compound; symmetry; case; expt.; theory; remark; result
MgTe₄Zn₃; Amm2; -; MgTe4Zn3 (alloy, F-43m): band gap = 2.4 eV (UV-vis-NIR transmittance); rev-vdW-DF2; -; calculated smallest direct gap 1.145 eV
Mg₃S₄Zn; P3m1; -; -; PBEsol; doubtful: it includes the strain energy of another functional's geometry; E_f -1.3 eV atom⁻¹
YNbO4; Cmmm; -; -; PBEsol; -; E_f -3.1 eV atom⁻¹
MgZn2O3; Cm; Cm order with 39% unlike pairs; -; PBEsol; -; "ρ 4.740 g/cm3; average nearest-neighbor distance 1.969 Å; unit-cell parameter a 11.82 Å; length of lattice vector b 3.260 Å; cell parameter along the c axis 7.617 Å; ∠(a, c) of the conventional cell 104.3 °"
Bi₄CrMo; C2; -; -; PET-OMat-S (machine-learned potential); -; atomic volume 27 Å³/atom
β-quartz silica; -; -; SiO2 (P42/mnm): optical gap = 8.75 eV (single crystal, 290 K, optical absorption threshold); HSE06; -; calculated smallest direct gap 7.439 eV
ZB indium phosphide; -; (001) biaxial strain, ε = +1%; unstrained InP (F-43m): density = 4.79 g/cm³ (300 K); PBE; -; "ρ 4.535 g/cm3; average nearest-neighbor distance 2.588 Å; shortest bond length from P to its first coordination sphere 2.588 Å; largest P–ligand distance in the first coordination shell 2.588 Å; strain along the (001) plane normal -1.063 %"
wurtzite gallium antimonide; -; at p = 0.5 GPa; GaSb (F-43m) at ambient pressure: density = 5.6 g/cm³ (solid at its melting point); PBE; -; "unit-cell parameter a 4.365 Å; cell parameter along the c axis 7.195 Å; ρ 5.357 g/cm3; average nearest-neighbor distance 2.678 Å; mean Ga-site bond distance (CN = 4) 2.681 Å"
nickel tungstate; Cmmm; without spin polarization; -; optB88-vdW; -; total energy relative to the FM-initialised calculation 213.6 meV per Ni atom
Nb₃O₈V; Cmmm; -; -; LDA; not the ground state; magnetization M 0.2 μB/atom
GaInN₂; R3m; -0.5% uniaxial strain parallel to [0001]; -; PBEsol; -; "unit-cell parameter a 3.354 Å; cell parameter along the c axis 16.46 Å; ρ 6.600 g/cm3; average nearest-neighbor distance 1.990 Å; shortest bond length from In to its first coordination sphere 2.104 Å; largest In–ligand distance in the first coordination shell 2.162 Å"
AsGaInP; Pmm2; -; -; PBEsol+D3(BJ); doubtful: it includes the strain energy of another functional's geometry; E_f -0.2 eV atom⁻¹